Simulation summary

Q: What does PBEsol give for Sr₂SiGeH₁₂ (R3̄m, #166)?
A: The atomic volume is 10 Å³/atom.

Task: estimate the PET-OMAD-S+D3(BJ) (machine-learned potential) result for C₄H₆O₂ (P2₁/c, #14).
Answer: atomic volume 9 Å³/atom

Q: What does LDA give for AuPd₅ (P4/mmm, #123)?
A: The atomic volume is 15 Å³/atom.

Q: What does SG4 give for Sc₆Lu₂SbAs₇ (Imm2, #44) (under uniaxial strain of -1% in the [010] direction)?
A: The atomic volume is 21 Å³/atom.

Task: estimate the r2SCAN result for Rb2NaAuH6 (I4/mmm).
Answer: atomic volume 17 Å³/atom

Q: What does HSE06 give for SnZnCuAgSe₄ (C2, #5) (C2-type ordering)?
A: The atomic volume is 25 Å³/atom.

Q: What does r2SCAN give for ZnSn₃Se₄ (R3̄m, #166)?
A: The atomic volume is 25 Å³/atom.

Q: What does rVV10 give for C₄H₆N₄O₃S₂ (P1̄, #2) (under 2 GPa pressure) (remark: doubtful: the cell isn't fully relaxed)?
A: The atomic volume is 10 Å³/atom.
Experiment gives C4H6N4O3S2 (P-1) at ambient pressure a volume of 10.81 Å³/atom (100 K, diffraction).